DFT results

[DFT (PBEsol)] orthorhombic ZrPtSi₂ (space group Pmn2₁, No. 31), +3% (001) biaxial strain, out-of-plane dimension fixed: average DOS within approximately ±0.2 eV of the Fermi level = 0.292 states/eV per atom, E_strain = 32.47 meV per atom, mean in-plane stress (negative in compression) = 10.40 GPa
[DFT (PBE)] orthorhombic NbTi₃Si₄ (space group Pmmm, No. 47), (001)-plane biaxial strain: +2.4%: average DOS within approximately ±0.2 eV of the Fermi level = 0.611 states/eV per atom
[r2SCAN meta-GGA] trigonal PbSn₂C₃ (space group P3m1, No. 156): E_f = 0.93 eV/atom
[r2SCAN meta-GGA] CdI2-type HfS₂, (0001)-plane biaxial strain: +0.5%: calculated min. direct gap = 2.134 eV
[PET-OMAD-S (machine-learned potential)] monoclinic NbWTi₂O₈ (space group P2/m, No. 10) (remark: without LO-TO splitting): ω_max(Γ) = 686 cm^-1
[DFT (PBE)] orthorhombic Nb₃MoRu₅Co₃ (space group Pmm2, No. 25): d_max from Nb to its first coordination shell = 2.924 angstrom
[DFT (PBEsol)] tetragonal Fe₂PtCo (space group I4/mmm, No. 139): net magnetic moment μ = 1.78 μ_B/atom
[DFT (PBEsol)] trigonal GaAl₂N₃ (space group P3m1, No. 156), P3m1 atomic arrangement with 33% mixed pairs: mean atomic volume = 10.8 Å^3/atom
[DFT (PBEsol)] C1b NiMnSb: average DOS within approximately ±0.2 eV of the Fermi level = 0.246 states/eV per atom, Fermi velocity averaged over the Fermi surface = 8.121 10⁵ m/s, degree of spin polarisation around E_F = 94.93 %, max. atomic spin moment m_s = 3.528 Bohr magnetons [expt.: ordered moment 3.85 μB (for Mn, XMCD sum rules)]
[DFT (PBEsol)] trigonal HfNbSi₂C₄ (space group P3m1, No. 156), -0.75% uniaxial deformation along [0001]: lattice parameter a = 3.274 angstrom, c lattice constant = 21.62 angstrom, crystal density = 6.216 g/cm3, average nearest-neighbor distance = 1.950 angstrom, shortest Hf–X distance (X in the first shell) = 2.067 angstrom, d_max from Hf to its first coordination shell = 2.266 angstrom
[PET-OMAD-S+D3(BJ) (machine-learned potential)] trigonal In₂Al₄AsPSb₄ (space group P3m1, No. 156): E_f = -0.06 eV/atom
[PET-OMat-S (machine-learned potential)] rhombohedral ordered Ga₀.₂Al₀.₈N (space group R3m, No. 160): lowest Γ-point phonon frequency excluding acoustic modes (imaginary reported as negative) = 111.9 cm^-1
[DFT (PBEsol)] GaAlAs2 (space group P3m1) (remark: doubtful): static ε_r = 13.4
[DFT-LDA] rhombohedral LiNCO (space group R3m, No. 160): calculated E_g = 4.53 eV
[DFT (PBE)] Sn2PbSi (space group Pmm2), -0.75% biaxial strain in the (001) plane: E_strain = 0.689 meV per atom, mean in-plane stress (negative in compression) = -0.446 GPa
[PET-OMat-S (machine-learned potential)] wurtzite GaSb (space group P63mc), on the lattice of AlSb: C44 = 23.40 GPa, ν_H = 0.233, longitudinal sound speed in the polycrystalline material = 3.845 km s⁻¹, polycrystalline transverse sound velocity = 2.268 km s⁻¹, Debye temperature derived from elastic moduli = 240.2 K [expt.: unstrained GaSb (F-43m): Poisson's ratio 0.248 (isotropic average of measured elastic constants), longitudinal speed of sound 4.3 km/s, transverse speed of sound 2.52 km/s, Debye temperature 265 K]